Computed values

Formula & Symmetry & Case & Method & Remark & Highest-frequency Γ mode without LO–TO splitting [cm-1] & measured \\
\hline
AlBC2Na2 & P-6m2, #187 & - & DFT-PBEsol & without LO-TO splitting & 955 & - \\
In2AlSb3 & I-4m2 & - & DFT-PBEsol & without LO-TO splitting & 304 & - \\
SnGeO4 & Cmmm & +2% biaxial strain in the (001) plane, other dimensions held & rigid-ion Morse (force field) & without LO-TO splitting & 860 & - \\
As2GaIn2N & Cm, #8 & - & PET-OMat-S (machine-learned potential) & without LO-TO splitting & 531 & - \\
S5Ta2 & Pbam, #55 & - & PET-MAD-S 1.6 (machine-learned potential) & without LO-TO splitting & 499 & - \\
CsCl-type BeCo & - & - & DFT-PBEsol & without LO-TO splitting & 543 & - \\
In2NP & Pmc21 & +1% uniaxial strain along [100] & SevenNet-l3i5+D3(BJ) (machine-learned potential) & without LO-TO splitting & 471 & - \\
diamond cubic elemental silicon & Fd-3m, #227 & - & BLYP & without LO-TO splitting & 488 & highest zone-centre phonon 520 cm⁻¹ (Raman scattering) \\
CuIr & P-6m2 & - & DFT-PBE & without LO-TO splitting & 251 & - \\
AgLi2Sn & F-43m, #216 & - & DFT (LDA) & without LO-TO splitting & 352 & - \\
Li2MgNb2O7 & I4/mmm, #139 & - & SevenNet-l3i5 (machine-learned potential) & without LO-TO splitting & 751 & - \\
Cu3W4 & Fmm2, #42 & - & PET-OMat-S (machine-learned potential) & without LO-TO splitting & 228 & - \\
AsSSe2Tl3 & Cm, #8 & +1.6% uniaxial strain parallel to [001] & DFT (r2SCAN) & without LO-TO splitting & 340 & - \\
AlSb (aluminium antimonide) & Pmmn, #59 & biaxial ε_∥ = -1.6%, (100) plane & DFT (r2SCAN) & without LO-TO splitting & 241 & unstrained AlSb (F-43m): highest zone-centre phonon 319 cm⁻¹ (infrared reststrahlen reflectivity) \\
Fe2IrNi5 & I4/mmm, #139 & - & SevenNet-0 (machine-learned potential) & without LO-TO splitting & 265 & - \\
NbO10TaV2 & P4, #75 & - & PET-OMAD-S (machine-learned potential) & without LO-TO splitting & 976 & - \\
CaTaTe3 & P63/mmc, #194 & - & PET-OMat-S (machine-learned potential) & without LO-TO splitting & 165 & - \\
GeSi3 & P2/m, #10 & -2.4% equibiaxial strain in (100), other strain components zero & DFT (r2SCAN) & without LO-TO splitting & 531 & Si0.75Ge0.25 (diamond-type random alloy, Fd-3m): highest zone-centre phonon 502 cm⁻¹ (film, 300 K, Raman scattering) \\
S3TeZn4 & Cm, #8 & - & Stillinger-Weber (force field) & without LO-TO splitting & 442 & - \\
Ag3Co3Sb2 & P4mm, #99 & - & PET-OMat-S (machine-learned potential) & without LO-TO splitting & 201 & - \\
MgZnAsF & P3m1 & - & PBE+D3(BJ)-ATM & without LO-TO splitting & 388 & - \\
H2HfO6W & R-3, #148 & - & DFT (r2SCAN) & without LO-TO splitting & 1315 & - \\
Cd3SSeTe & P3m1, #156 & biaxial ε_∥ = +3%, (0001) plane & DFT (r2SCAN) & without LO-TO splitting & 262 & - \\
HfNiPb & F-43m, #216 & - & DFT-PBEsol & without LO-TO splitting & 218 & - \\